Simulation summary

Compound	Space group	Method	Remark	Result	experiment
cubic CrMnPtZn	F-43m, #216	r2SCAN with spin–orbit coupling	-	spin magnetisation 0.17 T	-
rock-salt RbH	-	r2SCAN+rVV10	-	gap slope with pressure -45.0 meV/GPa; computed gap slope with log volume 0.58 eV; computed least direct gap slope with log volume 0.58 eV; hydrostatic bulk modulus 12.8 GPa	bulk modulus 10 GPa (powder, high-pressure X-ray diffraction)
tetragonal Ti<sub>8</sub>Pt<sub>3</sub>Ag	P4/mmm, #123	r2SCAN	-	plasma frequency 4.12 eV; rms Fermi velocity 4.46 ×10⁵ m/s; resistivity times mean free path 13.5 ×10⁻¹⁶ Ω m²; lowest plasma frequency 2.20 eV; highest plasma frequency 4.80 eV; resistivity times mean free path along best axis 10.0 ×10⁻¹⁶ Ω m²	-
Sm	Fm-3m	r2SCAN	-	mean Bader charge (Sm) 0.01 e	-
orthorhombic Ti<sub>8</sub>CrSb<sub>2</sub>	Immm, #71	r2SCAN	-	largest spin moment within a sphere 0.83 μB	-
orthorhombic MgPdPt	Pnma, #62	r2SCAN	-	states at Fermi level with spin-orbit coupling 0.37 per eV per atom	-
NbRu2Ir	P4/mmm	r2SCAN	metallic, and in good metals electrons carry most of the heat	bulk over shear modulus 1.95; longitudinal sound speed 6.10 km/s; transverse sound speed 3.36 km/s; mean sound speed 3.75 km/s; Debye temperature 457 K; minimum lattice thermal conductivity 1.2 W/(m K)	-
triclinic C<sub>9</sub>H<sub>14</sub>CdKN<sub>3</sub>O<sub>10</sub>	P-1, #2	HSE06	-	computed least direct gap 6.32 eV; computed band gap with spin-orbit coupling 6.29 eV	-